DFT results

Al2SeS in R3m, Fe substituting for Al (site 2 of 4), 6.25% Fe; LDA (remark: doubtful: the moment doesn't fit the electron count, so bands are partly filled on this k-mesh); theoretical occupied-unoccupied gap: 0.000 eV
InP, (10-10) thin film, with a thickness of about 10 Å; GGA-PBE; theoretical energy band gap: 0.00 eV
HfO2 (100) in P4_2/nmc, thickness t = 9.0 Å; RPBE; theoretical minimum direct band gap: 3.193 eV [lab value: bulk HfO2 (phase not stated): smallest direct gap 5.9 eV]
TaV2Nb3N6 in P-62m, (10-10) surface, 8.7 Å film; MS2 (remark: doubtful: it includes the strain energy of another functional's geometry); surface energy σ: 3.09 J m⁻²
ordered Hf0.5Zr0.5Se2 in P2_1/m, atomically thin sheet, 1 ML; LDA (remark: doubtful); m_e*: 0.33 m_0
Ga2AlInAs2BiSb in Pm, neutral Sb vacancy, 32-atom cell, from the pure elements; r2SCAN+D4 (remark: doubtful); formation energy: 2.42 eV
rock-salt ScN (110), thickness t = 8.0 Å; GGA-PBE; surface energy σ: 2.79 J m⁻²
Hf5C2N3 in C2/m, N-site B (BN) (site 2 of 2), on 1 of 9 sublattice sites; GGA-PBE; a-axis lattice constant: 5.638 angstrom; unit-cell edge length b: 3.257 angstrom; unit cell dimension c: 13.40 angstrom; doped-site bond distance d_avg, averaged over the 6 nearest neighbours: 2.327 angstrom; ΔV_atom/V_atom: 1.247 %
ordered Si0.5Sn0.5 (11-20) in P6_3/mmc, thickness t = 7.6 Å; GGA-PBEsol; E_vac − E_F: 4.48 eV
Mg2Cs2Br3I3 in P-6m2; BLYP+D3; C33: 46.31 GPa; C44: 6.94 GPa; isotropic Poisson ratio (VRH): 0.276
AlGa3As2Sb2 in Pmm2, neutral vacant Ga site (VGa) (site 2 of 3), 32-atom supercell, referenced to the pure elements; PBEsol+D3 (remark: doubtful: it includes the strain energy of another functional's geometry); formation energy: 2.75 eV
rock-salt AgCl; GGA-PBEsol; V/N: 20.2 Å3/atom [lab value: volume 21.33 Å³/atom (diffraction)]
C54-TiSi2 (001), thickness t = 10.7 Å; GGA-PBEsol; density of states within about 0.2 eV of the Fermi energy: 0.603 states/eV per atom
TiZrCa2O6 in C2/m; rigid-ion Morse (force field); bulk modulus: 184 GPa
hexagonal NiTe (11-20), thickness t = 7.9 Å; GGA-PBEsol; density of states within about 0.4 eV of the Fermi energy: 0.677 states/eV per atom
ordered AlP0.2As0.8 in R3m; PET-OMat-S (machine-learned potential); lowest optical-branch frequency at the BZ center (negative for an imaginary mode): 53.01 cm-1
YAuO2 in P63/mmc, N substituting for O, under -1.5% of biaxial strain in the (0001) plane, 1 in 16; GGA-PBE; a-axis lattice constant: 3.528 angstrom; unit cell dimension c: 12.25 angstrom; doped-site bond distance d_avg, averaged over the 4 nearest neighbours: 2.227 angstrom; ΔV_atom/V_atom: 0.113 %
ZnSiO3 in P-1, neutral vacant O site (VO) (site 2 of 3), 30-atom simulation cell; GGA-PBEsol; mean radial displacement of the defect's first coordination shell (positive outward): -0.159 angstrom; maximum change in position of a host atom: 0.550 angstrom
AlB2-type MgB2 in P6/mmm, (11-20) surface, 6.1 Å film; vdW-DF-cx; density of states within about 0.2 eV of the Fermi energy: 0.292 states/eV per atom
ferroelectric LiNbO3 in R3c; GGA-PBE; theoretical widest gap in the density of states around E_F: 3.543 eV; theoretical occupied-unoccupied gap: 3.543 eV [lab value: band gap 4.19 eV (ultraviolet reflectivity)]
Ni2CoSi6 (11-20) in P-3m1, thickness t = 3.8 Å; WC (remark: doubtful: it includes the strain energy of another functional's geometry); surface energy σ: 1.73 J m⁻²
LaPt5 in P6/mmm; GGA-PBE; heat of formation: -0.74 eV/atom
Si2CGe in R3m, neutral Ge on the C site (GeC), 28-atom simulation cell; GFN1-xTB (tight binding) (remark: doubtful: it relaxed to a cell whose proportions differ from the given one's by over 8%); density of states within about 0.4 eV of the Fermi energy: 0.140 states/eV per atom
Sn2Pb3S5 in C2/m, neutral Pb on the S site (PbS) (site 1 of 3), 30-atom simulation cell; r²SCAN; mean radial displacement of the defect's first coordination shell (positive outward): 0.085 angstrom; maximum change in position of a host atom: 0.270 angstrom
CdZn4S5 in Cm, neutral Zn vacancy (site 1 of 4), 30-atom cell, from the pure elements; GGA-PBE; formation energy: 4.03 eV
Hf2SSe2Te in P3m1, S-site As (AsS), on 1 of 4 sublattice sites; vdW-DF-cx; density of states within about 0.4 eV of the Fermi energy: 0.210 states/eV per atom
β-AlNi; GGA-PBEsol; V/N: 11.7 Å3/atom [lab value: volume 11.96 Å³/atom (diffraction)]
ordered Zn0.25Cd0.75Se in I-42m, atomically thin sheet, 5 monolayers; PBE+D3(BJ); theoretical energy band gap: 0.93 eV
SnPb4S3Te2 in Fmm2, S-site Sb (SbS) (site 1 of 3), on 1 of 9 sublattice sites; r²SCAN; theoretical occupied-unoccupied gap: 0.000 eV
Ga4Rb3CsS8 in C2; r2SCAN0; theoretical energy band gap: 5.21 eV
WMoSi4 in Cmmm; r²SCAN; heat of formation: -0.38 eV/atom
WTa3N4 in P-6m2, Ta-site Bi (BiTa) (site 2 of 2), on 1 of 12 sublattice sites; r²SCAN; density of states within about 0.4 eV of the Fermi energy: 0.239 states/eV per atom